DFT results

Within DFT-LDA, rhombohedral V2O3 (pressurized to 15 GPa) is found to have an average volume per atom of 8.7 Å³ per atom. When V2O3 (R-3c) at ambient pressure is measured, the volume is 9.86 Å³/atom (diffraction).
Within MACE-MPA-0 (machine-learned potential), Ni3Fe (I4/mmm) is found to have an average volume per atom of 11.2 Å³ per atom. Experiment gives Ni3Fe (Pm-3m) a volume of 11.14 Å³/atom (diffraction).
Within DFT (PBEsol), CaZnO2 (P-4m2) (+1.5% biaxial strain in the (001) plane) is found to have an average volume per atom of 12.8 Å³ per atom.
Within EAM (force field), Fe6CoNi5 (P4/mmm) is found to have an average volume per atom of 11.3 Å³ per atom.
Within DFT (PBE), HfZr2GeO8 (P-4m2) (pressurized to 10 GPa) is found to have an average volume per atom of 10.6 Å³ per atom.
SnC (P3m1) was studied in DFT (r2SCAN), where its average volume per atom equals 16.1 Å³ per atom.
Within DFT (PBE), TiPtSi4 (R-3m) is found to have an average volume per atom of 16.2 Å³ per atom.
Within vdW-DF-C09, ordered Ga0.5Al0.5Sb (R3m) is found to have an average volume per atom of 29.5 Å³ per atom.
ordered Hf0.5Ti0.5O2 (P-4m2) (pressurized to 12 GPa) was studied in DFT (PBEsol), where its average volume per atom equals 9.7 Å³ per atom.
CrBiMoSb3 (Pm) (+1.2% uniaxial strain along [100]) was studied in DFT (PBEsol), where its average volume per atom equals 23.2 Å³ per atom.
gray As (2 GPa, relaxed from C2/m) was studied in PBE+D3(BJ), where its average volume per atom equals 20.3 Å³ per atom. In the lab, As (R-3m) at ambient pressure shows a volume of 21.30 Å³/atom (4 K, diffraction).
Within DFT-LDA, YScGaN3 (Cmmm) is found to have an average volume per atom of 11.6 Å³ per atom.